DFT results

Within PBEsol, In2ScGa2AlN6 (space group Cm) is found to have a density of 5.610 g/cm³, a mean distance to the nearest neighbour of 1.973 Å, a lattice constant a of 12.19 Å, a lattice constant b of 3.333 Å, a lattice constant c of 7.903 Å and a β of the conventional cell of 104.6 °.

A (11-20)-oriented surface of lithium zinc antimonide (LiZnSb) (space group P63mc) (d_slab = 8.7 Å) was studied in HSE06@PBE, where its computed band gap equals 1.12 eV.

The (0001) surface of NaMo3Se3 (space group P63/m) (8.9 Å film) was studied in PW91 (remark: doubtful: it includes the strain energy of another functional's geometry), where its surface energy equals 1.02 J/m2.

The (010) surface of Cd2ZnSeTe2 (space group Imm2) (6.6 Å film) was studied in PBEsol, where its surface energy equals 0.34 J/m2.

MnP-type palladium monogermanide was studied in r2SCAN (remark: doubtful: it includes the strain energy of another functional's geometry), where its formation energy equals -0.42 eV/atom.

Within PBEsol, a Te_Sb center (next to 1 Ga and 3 In) in Ga2InAsSb2 (space group P3m1) (1/8 substitution) is found to have a substitution energy of -0.19 eV.

Within HSE06@PBE, a (010)-oriented surface of gold(III) oxide (Au2O3) (space group Fdd2) (d_slab = 12.8 Å) (remark: doubtful: the step to a band edge, which was taken from another method's bands, may not hold here) is found to have an electron affinity of 6.31 eV.

Within SevenNet-l3i5 (machine-learned potential), a neutral Nb_In center in NbIn3N4 (space group Pm-3m) (32-atom supercell, elemental reference states) is found to have a formation energy of -2.70 eV.

A Hf_Ti center (site 2 of 2) in Ti2IrPtSi4 (space group Pm) (1/8 substitution) was studied in r2SCAN (remark: doubtful: it includes the strain energy of another functional's geometry), where its substitution energy equals 0.38 eV.

Experimentally, BaAl4 (I4/mmm) has a formation enthalpy of -28 kcal/mol (298 K). Within MACE-MPA-0 (machine-learned potential), BaAl4 (space group I4/mmm) is found to have a formation energy of -0.24 eV/atom.

A neutral S_i center in WMo3S8 (space group Pmm2) (24-atom supercell) was studied in PBE0@PBE (remark: doubtful: the cells may differ in a second way, such as a distortion that only some of them made, so their differences needn't come from the stated change), where its computed widest gap near the Fermi level equals 1.641 eV and its computed gap between filled and empty levels equals 1.641 eV.

The (010) surface of Ta2O5 (space group Cmmm) (19.5 Å film) was studied in HSE06@PBE, where its ionization energy equals 6.82 eV.

Measurements on CuS2 (Pa-3) find a band gap of 0 eV (a metal, no gap). Within PBEsol, pyrite-type copper disulfide is found to have a computed band gap of 0.00 eV.

A (010)-oriented surface of NbWSi4 (space group P21/m) (d_slab = 9.1 Å) was studied in PBEsol, where its surface energy equals 2.37 J/m2.

Within PBE+D3(BJ), a (11-20)-oriented surface of CdHgSe2 (space group P3m1) (d_slab = 6.6 Å) is found to have an electron affinity of 4.36 eV.

Within PET-OMat-S (machine-learned potential), the (001) surface of B20 CoGe (space group P213) (9.3 Å film) is found to have a surface energy of 1.26 J/m2.

The (11-20) surface of Ga2AlP3 (space group P3m1) (5.7 Å film) was studied in PBE+D3, where its ionization energy equals 5.51 eV.

CoZn3O4 (space group Pm) was studied in PBEsol (remark: doubtful), where its density of states within about 0.4 eV of the Fermi level equals 0.155 states/eV per atom.

A sheet of TiSSe (space group P3m1) (2 layers) was studied in optB88-vdW, where its density of states within about 0.2 eV of the Fermi level equals 0.231 states/eV per atom.

When bulk BiCuSeO (P4/nmm) is measured, the band gap is 0.82 eV (powder, infrared diffuse reflectance). Within HSEsol, a (100)-oriented surface of BiCuSeO (space group P4/nmm) (d_slab = 4.0 Å) is found to have a computed band gap of 1.16 eV.

A (010)-oriented surface of BiSb3Se3Te3 (space group Cm) (d_slab = 8.3 Å) was studied in HSEsol, where its ionization energy equals 5.40 eV.

As measured, GeSe (orthorhombic, Pnma) has a band gap of 1.16 eV. Within HSE06, rhombohedral germanium selenide is found to have a computed band gap of 0.67 eV.

Within PBEsol, a (100)-oriented surface of BaSrZrTiO6 (space group I-4) (d_slab = 5.7 Å) is found to have an ionization energy of 4.97 eV.

Measurements on AlN (phase not stated) find a band gap of 6.2 eV (extrapolated to 0 K, Varshni fit). Within r2SCAN+rVV10, AlN (space group P-6m2) is found to have a computed band gap of 2.25 eV.